Calculated properties

formula & space group & system & method & remark & result & experiment \\
\hline
ordered HfSi$_{0.5}$Ge$_{0.5}$O$_4$ & I$\bar{4}$m2 & - & GGA-PBEsol & - & formation enthalpy -3.01 eV/atom & - \\
PtLi$_3$NaO$_4$ & Cm & ordered Cm structure with 58% unlike-atom pairs & HSE & doubtful: a missing or small moment may come from starting with too little spin, or none & theoretical E$_g$ 0.48 eV & - \\
Fe9Al2Ga & C2/m & Immm order & HSEsol & doubtful: the cells may be in different spin or electronic states, so their differences needn't come from the stated change & magnetization M 2.01 μB/atom & - \\
Xe & Im-3m & - & rVV10 & - & volume per atom 55.7 Å³ per atom & - \\
InSbTe$_3$ & Cmm2 & - & r2SCAN+D3(BJ) & - & density of states N(E) averaged over approximately E$_F$ ± 0.4 eV 0.314 states/eV per atom; E − E(Cmc21 ordering) 29.98 meV atom⁻¹ & - \\
ordered GeS$_{0.5}$Se$_{0.5}$ & Pmn2$_1$ & +1.6% isotropic strain within the (010) plane & MS2 & - & theoretical E$_g$ 1.28 eV & unstrained GeS0.5Se0.5 (alloy, Pnma): band gap 1.38 eV (polarised absorption and photoreflectance) \\
1T-platinum ditelluride & - & +1% isotropic strain within the (0001) plane & GGA-PBEsol & - & density of states N(E) averaged over approximately E$_F$ ± 0.2 eV 0.434 states/eV per atom; energy relative to the unstrained structure 2.364 meV atom⁻¹; mean in-plane stress (negative in compression) 1.650 GPa & - \\
Mo2WRu4Co & C2/m & at 5 GPa & GGA-PBEsol & - & density of states N(E) averaged over approximately E$_F$ ± 0.2 eV 0.851 states/eV per atom & - \\
Sb$_2$STe$_2$ & C2/m & - & mBEEF & - & density of states N(E) averaged over approximately E$_F$ ± 0.2 eV 0.320 states/eV per atom & - \\
LiMn3O6 & C2/m & - & TASK & - & magnetization M 1.00 μB/atom & - \\
Ca2BiNbO6 & C2/m & -2% uniaxial strain along [010] & SevenNet-0 (machine-learned potential) & - & energy relative to the unstrained structure 2.515 meV atom⁻¹; stress along the uniaxial loading direction (positive for tension) -2.793 GPa & - \\
FeLuSi & P4/nmm & - & PET-OMat-S (machine-learned potential) & without LO-TO splitting & highest optical phonon frequency at Γ 381 1/cm & - \\